Computed values

monoclinic Rh2Pt5 (C2/m), [100] axis strained uniaxially by -1% by DFT (r2SCAN) => atomic volume 14.9 Å3/atom
PbCd6S7 (R3m) by DFT-PBEsol => computed bandgap 1.16 eV
orthorhombic Au2Ni2SnBi (Cmcm) by PET-OMat-S (machine-learned potential) => VRH shear modulus G 25.58 GPa, Young's modulus (Voigt–Reuss–Hill average) 70.36 GPa, Hill-averaged Poisson ratio 0.375, isotropic aggregate VP 3.234 km/s, transverse sound velocity vt of the polycrystalline aggregate 1.444 km/s, Debye characteristic temperature from elastic data 182.0 K
triclinic C9H7P3 (P-1), under biaxial strain of +1% in the (001) plane by DD-RSH-CAM => computed Eg (direct) 2.783 eV
rhombohedral Cd2Pb3S3Se2 (R-3m) by DFT (r2SCAN) => strong-absorption onset (α = 10 μm⁻¹) 2.019 eV, R(589 nm) 43.42 %, real part of the complex refractive index at 589 nm 4.745, extinction coefficient at 589 nm 0.734, real part of the complex refractive index at 193 nm 1.088, extinction coefficient at 193 nm 1.678
Rh4Fe (R-3m) by DFT-PBEsol (remark: doubtful) => E_form 0.01 eV atom⁻¹
orthorhombic WSiO4 (Pmm2), ordered Pmm2 structure with 40% unlike-atom pairs by vdW-DF => density of states within about 0.4 eV of the Fermi energy 0.230 states/eV per atom
tetragonal V7Pd9 (I4/mmm) by MACE-MPA-0 (machine-learned potential) => VRH shear modulus G 77.49 GPa, Young's modulus (Voigt–Reuss–Hill average) 201.8 GPa, single-crystal elastic constant C11 224.1 GPa, single-crystal elastic constant C12 153.3 GPa, single-crystal elastic constant C13 126.8 GPa, single-crystal elastic constant C33 269.6 GPa
WMo2S2Se2Te2 (P3m1), -3% biaxial strain in the (0001) plane by rVV10 => atomic volume 21.5 Å3/atom
monoclinic Pt16ZrBi (C2/m) by SOGGA11 => density of states within about 0.4 eV of the Fermi energy 0.906 states/eV per atom
α-WB by DFT (r2SCAN) => a-axis lattice constant 3.132 Å, c lattice constant 16.91 Å, volumetric mass density 15.59 g/cm3, avg. NN distance rNN 2.104 Å; vs measured: a = 3.1, c = 17 Å (tetragonal), density = 15730 kg/m³ (tetragonal)
V2MoSe6 (P-6m2), +2% uniaxial strain along [11-20], other dimensions held by rev-vdW-DF2 => magnetic moment 0.19 Bohr magnetons per atom
monoclinic CsRbO2 (C2/c) by hybrid DFT (HSE06) => computed Eg (direct) 3.300 eV, directional harmonic mean hole mass ⟨1/mh*⟩⁻¹ 4.091 m0
Pt2TaS6 (C2/m) by optB86b-vdW => density of states within about 0.2 eV of the Fermi energy 0.563 states/eV per atom
trigonal GaSiO3 (P-31m), applied [1-100]–[0001] shear of +2.25% by LAK (remark: doubtful: the cell may not be fully relaxed) => directional harmonic mean hole mass ⟨1/mh*⟩⁻¹ 0.615 m0, strain-induced change in total energy 0.575 meV atom⁻¹, shear stress τ 0.872 GPa
cubic SrHfSn2O6 (F-43m) by DFT (LDA) => computed Eg (direct) 2.891 eV
Cs4Ca2Cl4IBr3 (Amm2), +0.5% uniaxial strain along [010] by RS-DDH => computed bandgap 6.86 eV
cubic RuAuP (F-43m) by SCAN => computed bandgap 0.00 eV
L12 TiCo3 (Pm-3m), [111] axis strained uniaxially by +1.5% by PET-OMat-S (machine-learned potential) => atomic volume 11.5 Å3/atom; vs measured: unstrained TiCo3 (Pm-3m): volume = 11.38 Å³/atom (diffraction)
TiPdPb (F-43m) by DFT-PBEsol => E_form -0.33 eV atom⁻¹
orthorhombic CaAu2GeS2Se2 (P21212) by DFT-PBEsol => directional harmonic mean hole mass ⟨1/mh*⟩⁻¹ 0.475 m0
FeCo2Pt5Ni2 (P2/m) by DFT-PBEsol => density of states within about 0.2 eV of the Fermi energy 1.075 states/eV per atom, spin polarisation near the Fermi level -54.81 %, VRH shear modulus G 113.7 GPa, Young's modulus (Voigt–Reuss–Hill average) 295.9 GPa, maximum atom-resolved spin moment 2.979 μB, Hill-averaged Poisson ratio 0.301
orthorhombic Cd3Be2Se4Te (Imm2) by GW (G0W0@HSE06) => computed Eg (direct) 1.981 eV
cubic LuF3 (Pm-3m), [001] axis strained uniaxially by -1.2% by HSE06@PBE => computed Eg (direct) 9.437 eV